Computed values

Formula & Space group & System & Theory & Remark & Result & experiment \\
\hline
Ca4BiTe2Br & No. 139 & - & r2SCAN+D3(BJ) & - & enthalpy of formation -1.8 eV atom⁻¹ & - \\
Mn6SSe2Te3 & No. 6 & fixed Mg6SSe2Te3 cell & GGA-PBEsol & - & total magnetic moment per atom 2.5 μB/atom & - \\
CdZn3S2Se2 & No. 160 & fixed MgZn3S2Se2 cell & r²SCAN & - & ⟨dNN⟩ 2.390 Å; ⟨dNN⟩ (Cd site, 4-fold coordination) 2.546 Å & - \\
TiAs & No. 187 & under biaxial strain of -1% in the (0001) plane & HSE & - & calculated energy band gap 0.0 eV & unstrained TiAs (P63/mmc): band gap = 0 eV (metallic, no gap) \\
ZrMoN & No. 129 & -1% uniaxial deformation along [110] & TM & - & density of states within about 0.2 eV of the Fermi energy 0.427 states/eV per atom & - \\
RbAg3Te2 & P-3m1 & - & r2SCAN+D4 & - & softest optical mode frequency at q = 0 (negative if unstable) 32.81 cm⁻¹; mean electronic dielectric constant ε∞ 5.352; long-wavelength index of refraction (isotropic average) 2.313; Δn (ne − no) -0.131 & - \\
BeZn4S4Se & No. 160 & - & r²SCAN & - & electron band mass 0.21 m₀ & - \\
SnSiGe2 & P-4m2 & at 2 GPa & HSE & - & calculated lowest direct bandgap 0.869 eV & - \\
Y2W2S9 & P-1 & - & r²SCAN & doubtful: it includes the strain energy of another functional's geometry & enthalpy of formation -1.1 eV atom⁻¹ & - \\
Cu2AgZn & No. 99 & - & r²SCAN & - & basal-plane resistivity scaling figure of merit (ρ0λ) 7.174 10⁻¹⁶ Ω m²; (ρλ)_c 8.004 10⁻¹⁶ Ω m² & - \\
tetragonal LaVO4 & I41/amd & at 1.5 GPa & GGA-PBEsol & - & volume per atom 15 Å³/atom & LaVO4 (P21/c) at ambient pressure: volume = 13.91 Å³/atom (diffraction) \\
GaTaO4 & Cmmm & +1% uniaxial strain along [010] & GGA-PBEsol & - & ΔE vs. the undeformed cell 0.653 meV atom⁻¹; σ (uniaxial, tension positive) 2.162 GPa & - \\
AgCuSb2 & Amm2 & - & r²SCAN & - & electron-phonon coupling constant λ 0.611; electron mean free path (EMFP) at 300 K 7.474 nm & - \\
PtAu3 & No. 187 & - & GGA-PBEsol & - & ρph(300 K) in the ab plane 3.910 μΩ·cm; phonon-limited electrical resistivity ρc at 300 K 5.206 μΩ·cm; electron-phonon coupling constant λ 0.229; electron mean free path (EMFP) at 300 K 25.02 nm & - \\
In2S2BrI & Cm & - & rVV10 & - & enthalpy of formation -0.8 eV atom⁻¹ & - \\
Co2NiAl & No. 123 & - & EAM (force field) & doubtful: it relaxed to a cell whose proportions differ from the given one's by over 8% & softest optical mode frequency at q = 0 (negative if unstable) 177.5 cm⁻¹ & - \\
Ag2CuSbTe4 & No. 121 & - & PET-OMAD-S (machine-learned potential) & without LO-TO splitting & maximum zone-center phonon frequency (no LO-TO splitting) 176 cm⁻¹ & - \\
Mg2HgZn3Te6 & No. 156 & - & GGA-PBEsol & - & single-crystal elastic constant C13 27.93 GPa; single-crystal elastic constant C33 76.17 GPa; single-crystal elastic constant C44 13.58 GPa; Poisson's ratio (Voigt–Reuss–Hill average) 0.331; vL (polycrystal) 3.450 km s⁻¹; transverse wave speed cT in a polycrystalline solid 1.734 km s⁻¹ & - \\
LiMgPdSn & F-43m & - & r²SCAN & - & density of states within about 0.2 eV of the Fermi energy 0.258 states/eV per atom; average band velocity magnitude at EF 10.20 10⁵ m/s; intraband plasma frequency ωp (isotropic average) 6.539 eV; orientationally averaged ρλ figure of merit 12.06 10⁻¹⁶ Ω m² & - \\
KBa2TlI6 & No. 146 & - & PET-MAD-S 1.6 (machine-learned potential) & - & enthalpy of formation -1.9 eV atom⁻¹ & - \\
Mn2FeC6As6 & No. 162 & - & HSE & - & enthalpy of formation 1.3 eV atom⁻¹ & - \\
ZrGe & No. 194 & - & TM & - & density of states within about 0.2 eV of the Fermi energy 0.158 states/eV per atom; average band velocity magnitude at EF 5.434 10⁵ m/s & - \\
Ge2O3 & No. 148 & - & mBEEF & - & electron band mass 1.31 m₀ & - \\
HfZrCoNi & No. 38 & - & GGA-PBEsol & - & calculated energy band gap 0.0 eV & - \\
CsRb4I4Cl & Immm & - & HSE & - & crystal density 3.383 g/cm^3; ⟨dNN⟩ 3.631 Å; a 5.194 Å; unit cell dimension b 7.357 Å; length of lattice vector c 26.15 Å; average nearest-neighbor distance around I (CN = 6) 3.722 Å & - \\
TlSiP & No. 160 & - & HSE & - & calculated energy band gap 0.4 eV & - \\
Mg6La4CuAg & No. 42 & - & GGA-PBEsol & - & enthalpy of formation -0.1 eV atom⁻¹ & - \\
NiCuAl & No. 63 & - & vdW-DF3-opt1 & - & volume per atom 12 Å³/atom & - \\
V3Cr & P4/mmm & - & DFT-LDA & - & softest optical mode frequency at q = 0 (negative if unstable) 145.4 cm⁻¹ & - \\
L10 VPt & - & +2% uniaxial deformation along [001] & r²SCAN & - & a 2.672 Å; length of lattice vector c 3.964 Å; crystal density 14.43 g/cm^3; ⟨dNN⟩ 2.672 Å; shortest Pt–neighbor distance in the first coordination shell 2.672 Å; maximum first-shell bond length around platinum 2.738 Å & unstrained VPt (P4/mmm): a = 2.694, c = 3.88 Å (diffraction) \\
MgVRh2 & No. 123 & - & r²SCAN & without LO-TO splitting & maximum zone-center phonon frequency (no LO-TO splitting) 310 cm⁻¹ & - \\
rock salt SnSe & - & - & optB88-vdW & - & volume per atom 29 Å³/atom & volume = 27.27 Å³/atom (diffraction) \\